Calculated properties

## Th2N2Se (space group No. 164)
PBEsol+SOC results
mean atomic volume: 19.7 A^3/atom

## RuO4 (space group I-42m), at 6 GPa
r²SCAN+rVV10 results
mean atomic volume: 12.1 A^3/atom

## AgScSe2 (space group I-42d)
PET-MAD-S 1.6 (machine-learned potential) results
mean atomic volume: 27.7 A^3/atom

## Zr2N2Se (space group No. 194)
GGA-PBEsol results
mean atomic volume: 14.9 A^3/atom

## CdZn3Se4 (space group No. 215)
MACE-MPA-0+D3(BJ) (machine-learned potential) results
mean atomic volume: 24.2 A^3/atom

## InBiO2 (space group No. 12)
HSE06 results
mean atomic volume: 16.7 A^3/atom

## MgZn4S4Se (space group No. 160)
SOGGA results
mean atomic volume: 20.3 A^3/atom

## InAuNiSn (space group No. 156), ε_biax = -0.75% in the (11-20) plane
GGA-PBEsol results
mean atomic volume: 19.1 A^3/atom

## D022 TiAl3
rev-vdW-DF2 results
mean atomic volume: 15.9 A^3/atom

## BaSrZrS4 (space group No. 11)
MACE-MPA-0 (machine-learned potential) results
mean atomic volume: 30.4 A^3/atom

## cubic HgTe (space group No. 216)
LDA results
mean atomic volume: 33.6 A^3/atom
measured: volume 34.01 Å³/atom (diffraction)

## hR24-WB3
LDA results
mean atomic volume: 8.9 A^3/atom

## Cu2AgSn2 (space group No. 164)
PET-OMAD-S (machine-learned potential) results
mean atomic volume: 18.3 A^3/atom

## SrCN2 (space group No. 12)
r²SCAN results
mean atomic volume: 17.2 A^3/atom
measured: SrCN2 (R-3m): volume 17.12 Å³/atom (293 K, diffraction)

## Ti2PdIn (space group No. 123)
SevenNet-l3i5 (machine-learned potential) results
mean atomic volume: 17.5 A^3/atom

## V3PtN (space group No. 47)
r²SCAN results
mean atomic volume: 11.9 A^3/atom

## ZrCdCu (space group No. 187)
GGA-PBEsol results
mean atomic volume: 17.3 A^3/atom

## Ag2HgI4 (space group I-42m)
SevenNet-l3i5 (machine-learned potential) results
mean atomic volume: 40.8 A^3/atom
measured: Ag2HgI4 (I-4): volume 36.01 Å³/atom (diffraction)

## GaAl3SbAs3 (space group No. 160)
GGA-PBEsol results
mean atomic volume: 24.2 A^3/atom

## COS (space group R3m)
rev-vdW-DF2 results
mean atomic volume: 20.6 A^3/atom

## HfMnAu4 (space group No. 123)
HSE06 results
mean atomic volume: 17.9 A^3/atom

## MgIrCu2 (space group P4/mmm)
PET-OMat-S (machine-learned potential) results
mean atomic volume: 13.6 A^3/atom

## NaMgAsO4 (space group I-4)
LDA results
mean atomic volume: 14.6 A^3/atom

## In2AsSb (space group P4/nmm)
PET-OMat-S (machine-learned potential) results
mean atomic volume: 26.9 A^3/atom

## MgTe (space group No. 36)
r²SCAN results
mean atomic volume: 33.8 A^3/atom
measured: MgTe (P63mc): volume 33.00 Å³/atom (diffraction)

## Hf2ZrS2Se4 (space group No. 12)
rev-vdW-DF2 results
mean atomic volume: 24.3 A^3/atom

## SnPbGe7Si (space group No. 8)
HSE06 results
mean atomic volume: 25.3 A^3/atom

## Ga2NP (space group No. 26)
PET-MAD-S 1.6+D3(BJ) (machine-learned potential) results
mean atomic volume: 15.2 A^3/atom

## Cu4AgIn (space group No. 65)
r²SCAN results
mean atomic volume: 14.0 A^3/atom

## Pb2HfZrO6 (space group No. 1), at p = 6 GPa
GGA-PBEsol results
mean atomic volume: 13.6 A^3/atom

## ScPdCuGe2 (space group No. 119), ε_biax = -1.2% in the (001) plane
WC results
mean atomic volume: 16.2 A^3/atom

## HgZnSe2 (space group Pmc21)
PET-OMat-S (machine-learned potential) results
mean atomic volume: 27.0 A^3/atom